First-principles data

r2SCAN+rVV10 with HSE06 band edges predicts that rhombohedral ScBO3(10-11) deposited on hexagonal AlN(11-20) has a band offset VBM(ScBO3) − VBM(AlN) of -2.10 eV and a band offset CBM(ScBO3) − CBM(AlN) of -1.42 eV.
r2SCAN+rVV10 with HSE06 band edges predicts that hexagonal GaN(0001)A deposited on rhombohedral B6As(0001), lattice match 4 has a band offset VBM(GaN) − VBM(B6As) of 0.133 eV and a band offset CBM(GaN) − CBM(B6As) of -0.0592 eV.
HSE06 with r2SCAN's spin-orbit shift gives ZrS3 on SiH a computed bandgap of SiH of 2.91 eV and a computed bandgap of ZrS3 of 2.01 eV.
r2SCAN+rVV10 predicts that R3m NiS(11-20) on R-3m CuAlO2(01-12) (remark: this method failed a lab check: work of separation) has a work of interfacial separation of 0.628 J m-2.
r2SCAN+rVV10 with HSE06 band edges predicts that trigonal ZrS2(0001) deposited on hexagonal perovskite Ba5Nb4O15(0001) has a band offset VBM(ZrS2) − VBM(Ba5Nb4O15) of -0.670 eV and a band offset CBM(ZrS2) − CBM(Ba5Nb4O15) of -3.10 eV.
DFT-r2SCAN predicts that Zn5Si2O8(O2) (space group P42/ncm, tetragonal) has a net spin moment of 0.00 μB/atom.
DFT-r2SCAN predicts that Ta4CN (space group P-3m1, trigonal) (partner: Cu(111)) has a r²SCAN adhesion energy per unit area on copper (111) of 3.94 J m-2.
r2SCAN+rVV10 with HSE06 band edges gives cubic SrSe(100) deposited on trigonal SrMg2As2(10-11) a band offset VBM(SrSe) − VBM(SrMg2As2) of -1.09 eV and a band offset CBM(SrSe) − CBM(SrMg2As2) of -0.00480 eV.
r2SCAN+rVV10 predicts that the orthorhombic SrZrO3(001)/zinc-blende BeTe(110) interface has a work of interfacial separation of 1.62 J m-2, a shortest interatomic distance across the interface of 1.53 angstrom and an interface dipole potential step ΔV of -1.53 eV.
DFT-r2SCAN predicts that Na4Sr4ZrTiO10 (space group P4, tetragonal) has a net spin moment of 0.00 μB/atom.
r2SCAN+rVV10 with HSE06 band edges predicts that orthorhombic YF3(010) deposited on orthorhombic Zn2SnO4(100) [spinel (110)] has a band offset VBM(YF3) − VBM(Zn2SnO4) of -3.22 eV and a band offset CBM(YF3) − CBM(Zn2SnO4) of 4.28 eV.
r2SCAN+rVV10 predicts that the MAX-phase Ti2AlN(0001)/cubic Xe(111) interface (remark: this method failed a lab check: work of separation) has a work of interfacial separation of 0.176 J m-2.
HSE06+SOC gives Si1−xGex (x = 0.875)/Si on a (001) Ge substrate a band offset CBM(Si) − CBM(Si0.125Ge0.875) of -0.789 eV, a band offset VBM(Si0.125Ge0.875) − VBM(Si) of 0.446 eV, a computed bandgap of Si0.125Ge0.875 of 0.811 eV and a computed bandgap of Si of 0.469 eV.
r2SCAN+rVV10 with HSE06 band edges gives P-3m1 MgBr2(0001) on P-3c1 Mg4Nb2O9(0001) a band offset VBM(MgBr2) − VBM(Mg4Nb2O9) of -1.48 eV and a band offset CBM(MgBr2) − CBM(Mg4Nb2O9) of -1.26 eV.
r2SCAN+rVV10 predicts that the orthorhombic V3B4(001)/cubic BaSnO3(100) interface (remark: this method failed a lab check: work of separation) has a work of interfacial separation of 3.57 J m-2.
DFT-r2SCAN predicts that zirconium trialuminide (space group P4/mmm, tetragonal) has an E_f of -0.52 eV/atom. Experimentally, ZrAl3 (I4/mmm) has a formation enthalpy of -196 kJ/mol (Knudsen effusion).